First-principles data

Compound  Symmetry  Case  measured  Functional  Remark  Result
Ga3AlAs4  Amm2  -  -  PET-OMat-S+D3(BJ) (machine-learned potential)  -  volume 23 Å³/atom
L12 PtCu₃  -  -  -  r2SCAN meta-GGA  doubtful  mean Fermi velocity 5.686 10⁵ m/s
C1 Ge1 Si1  P3m1, #156  -  -  DFT (PBEsol)  -  lattice constant a 3.299 Å; lattice constant c 8.713 Å; density 4.559 g/cm³; mean distance to the nearest neighbour 2.001 Å
Co3 Ni3 Pt2  Pm, #6  -  -  EAM (force field)  -  bulk modulus 181 GPa
Li2 Nb1 O6 Ta1  R-3, #148  -  -  DFT (PBEsol)  -  electron effective mass 0.60 m_e
Ge1 Si1  P1, #1  -  Si0.5Ge0.5 (diamond-type random alloy, Fd-3m): highest zone-centre phonon 490 cm⁻¹ (film, 300 K, Raman scattering)  Tersoff (force field)  without LO-TO splitting  highest zone-center phonon 475 cm-1
Re1 Se4 Sn1  P3m1, #156  at 1 GPa  -  rev-vdW-DF2  -  lattice constant a 3.675 Å; lattice constant c 11.75 Å; density 7.500 g/cm³; mean distance to the nearest neighbour 2.625 Å; shortest distance from Sn to its first shell of neighbours 2.690 Å; longest distance from Sn to its first shell of neighbours 2.697 Å
C4 Hf1 Si4 Sn1  R3m, #160  -  -  rev-vdW-DF2  -  density of states within about 0.2 eV of the Fermi level 0.277 states/eV per atom
O6 Pb1 Sr1 Zr2  Pmm2, #25  on the lattice of CaPbZr2O6  -  HSE06@PBE  -  calculated smallest direct gap 4.879 eV
Co1 Ga5 Lu1  P4/mmm, #123  -2% uniaxial strain along [001]  unstrained Co1 Ga5 Lu1 (HoCoGa5 type, P4/mmm): a = 4.146, c = 6.708 Å  DFT (PBE)  -  lattice constant a 4.221 Å; lattice constant c 6.617 Å; density 8.207 g/cm³; mean distance to the nearest neighbour 2.599 Å; shortest distance from Co to its first shell of neighbours 2.467 Å; longest distance from Co to its first shell of neighbours 2.467 Å
Li3SbO4  I4/mmm  +1.6% biaxial strain in the (001) plane  -  DFT (PBEsol)  doubtful  birefringence (extraordinary less ordinary index) -0.064
Al1 Bi1 Ga1 N1  Pmm2, #25  -  -  r2SCAN meta-GGA  -  density of states within about 0.2 eV of the Fermi level 0.319 states/eV per atom; mean Fermi velocity 7.796 10⁵ m/s